Calculated properties

Compound; Space group; Case; experiment; Theory; Remark; Result
beta-Ga2O3; -; Zn_Ga, Ga site in a shell of 4 O, mean radius 1.84 Å, charge states +1 and 0 with net moments of 2 μB and 1 μB respectively, the 0 state being metastable; -; DD-r2SCAN; "the host also self-traps holes; from an extrapolated curve; such barriers missed their lab check, and real ones can be far lower"; classical thermal barrier for hole capture from the 1D configuration-coordinate model, starting charge state 0 0.02 eV
gaseous Ni(SiClF2)Cl; -; -; -; ωB97M-V//ωB97X-D3(BJ); -; singlet–triplet energy difference (triplet minus singlet) 15.3 kJ mol⁻¹
gas-phase formation of VO(HCOO)Cl2 and HCl from VOCl3 and HCOOH by protonolysis; -; -; -; transition-state theory with Eckart tunneling on PBE0-D3(BJ)//ωB97X-D3(BJ); the same calculation in ωB97M-V missed its lab check on rates; "log10 k_HPL at 100 °C (k in cm³/molecule/s) -18.6; log10 k_HPL at 200 °C (k in cm³/molecule/s) -17.7; log10 k_HPL at 300 °C (k in cm³/molecule/s) -17.1; log10 k_HPL at 400 °C (k in cm³/molecule/s) -16.7"
Mo-doped 2H-WS2 (P63/mmc) with 4.17% of W sites substituted (7.7×10²⁰ cm⁻³); -; ordered uncharged dopants in a bulk layered crystal, r2SCAN+rVV10-optimized lattice of the undoped material, spin-orbit effects ignored; -; LAK on r2SCAN+rVV10 geometries; not checked against measurements; host-band free-carrier count per dopant 0.00
5-atom Co cluster on bare CoSi2(111), ending in a Si-Co-Si trilayer; -; not reacted with the substrate; -; RPBE; "the same calculation in r2SCAN+rVV10 missed its lab check; the flat form isn't level"; energy difference between heaped or upright and flat-lying structures (former minus latter) 2.21 eV
(100) surface of Si0.5Ge0.5 in the 2×1 reconstruction with one H at each end of every dimer; -; "etch step (*Ge)SiH3 + *Ge-H → *Ge + *Ge + SiH4(g) (SiH4 leaving, with a neighbour's H; once the site has reacted with 2 H2), at the Si atom initially coordinated to three H at 1.48, 1.48 and 1.49 Å and one Ge at 2.39 Å, breaking the 2.39 Å bond, 1.22 nm² supercell"; -; rev-vdW-DF2//r2SCAN+rVV10; "r2SCAN+rVV10 missed its lab check on barriers; may include the relief of strain in an etched pit; one random arrangement of the alloy"; reverse barrier from the adsorbed products 0.75 eV
cubic O3Y2; -; Ni_i; -; HSE06; -; "d_min(Ni–O), q = +3 1.94 angstrom; d_min(Ni–O), q = +2 2.14 angstrom; d_min(Ni–O), q = +1 1.89 angstrom; d_min(Ni–O), q = 0 1.81 angstrom; d_min(Ni–O), q = -1 1.81 angstrom; d_min(Ni–O), q = -2 1.81 angstrom"
InP; F-43m, No. 216; Al_In at the In core of the 30° Shockley partial dislocation, Burgers vector 1/6⟨112⟩, line along ⟨110⟩, glide plane (111), core structure: glide set, with its core atoms paired along the line, one defect per 16.7 Å of line; -; dielectric-dependent r2SCAN hybrid on r2SCAN geometries; the same calculation in r2SCAN missed its lab check in Si; binding energy to the dislocation in charge state 0 (positive = attractive) 0.14 eV
Mo(110), with half a layer of O in threefold hollows (2×1), then modified (added F: 7.2 per nm²); -; recoil ejection of MoO from the surface, kick along the outward normal to the group MoO as a whole with ligands that it shared with its neighbours, which has 10 Mo-Mo, 1 Mo-F, 1 Mo-O and 2 O-Mo bonds to the surface and whose Mo lies 1.42 Å below the highest atom, 1.12 nm² cell at 0 K, one trajectory after a recoil of 15.35 eV; -; r2SCAN molecular dynamics; -; "polar angle of the MoF flight direction upon escape from the surface 15 deg; parallel kinetic energy E∥ of MoF on clearing the surface 0.13 eV; kinetic part of the MoF rovibrational energy at escape 0.30 eV; slab kinetic energy at the moment of MoF escape 1.23 eV; maximum displacement magnitude among slab atoms when the MoF has just cleared the surface 1.24 angstrom"
gaseous AlH3(thf); -; name: trihydrido(tetrahydrofuran)aluminium; -; binary-encounter-Bethe (BEB) theory on G0W0 levels//ωB97X-D3(BJ); not checked against measurements; "electron-impact TICS at 100 eV 15.8 Å²; electron-impact TICS at 200 eV 12.4 Å²; electron-impact TICS at 500 eV 7.20 Å²; electron-impact TICS at 1000 eV 4.35 Å²"
amorphous hydrogenated silicon-rich nitride (SiN:H) with 13 atomic percent hydrogen (simulation cell Si52N56H16); -; reaction Si-Si + H2 → Si-H + H-Si of one molecule with one Si-Si bond, at one 2.37 Å bond picked as typical, with the attacked Si bonded to 2 N and 2 Si, and the leaving Si to 1 H, 2 N and 1 Si at angles of 100°, 114° and 119° to the bond, at the transition state; -; r2SCAN+rVV10; "the glass is a bond-switching model; other bonds change too; the highest of 2 saddles; a higher saddle may lie on the way"; "q_Bader(attacked Si) 1.73 e; AIM charge on the departing silicon atom 2.81 e; atoms-in-molecules (AIM) net charge of the molecule's attacking hydrogen -0.78 e; Bader charge on the transferred H atom -0.51 e"
wurtzite GaN; -; nearest-neighbor Mg_Ga–Cd_Ga pair, spin-polarized, total moment 1 μB at charge state -1 and 0 μB at charge state -2; -; DD-r2SCAN; "the pair isn't bound at some charges; such values missed their lab check"; "energy released on relaxing charge state -1 from the equilibrium geometry of charge state -2 to its own 0.47 eV; mean number of phonons emitted (Huang–Rhys factor) on relaxing in charge state -1 from the charge -2 geometry 12; effective mode energy in charge state -1, one-dimensional -1/-2 configuration coordinate 32 meV; energy released on relaxing charge state -2 from the equilibrium geometry of charge state -1 to its own 0.56 eV; mean number of phonons emitted (Huang–Rhys factor) on relaxing in charge state -2 from the charge -1 geometry 13; effective mode energy in charge state -2, one-dimensional -1/-2 configuration coordinate 37 meV"
CuPd; Pm-3m, No. 221; -; a = 2.988 Å (diffraction); r²SCAN; -; a-axis length 2.980 angstrom
bare GaAs(110) surface with no adsorbates; -; band of the antisymmetric deformation of CH3 bonded to N (3 modes per cell) at the reacting site after the step SiMe3(NMe2) → SiMe3* + NMe2*, cell area 1.4 nm²; -; GGA-PBEsol; "not checked against measurements; the product may have lower forms; rough, from few k-points"; infrared intensity per cell, sum of the two in-plane polarizations 68 km/mol
F_O in amorphous In-Ga-Zn-O (In:Ga:Zn = 1:1:2); -; O site with In–O bonds of 2.04 and 2.17 Å and Zn–O bonds of 2.07 and 2.10 Å before substitution; -; HISS; "a learned potential made the glass; not checked against measurements; one site in one model; one of its charges may have a lower form"; (+/-) transition level below the conduction band -0.06 eV
anatase TiO2 with 1 Y for Ti and 1 Sb for Ti in 16 formula units; -; lowest arrangement found, stress-free, space group C2; -; r2SCAN+rVV10; not checked against measurements; "average Ti bond length 1.947 angstrom; effective coordination number of Ti 5.8; average Sb bond length 1.980 angstrom; effective coordination number of Sb 6; average Y bond length 2.161 angstrom; effective coordination number of Y 5.8"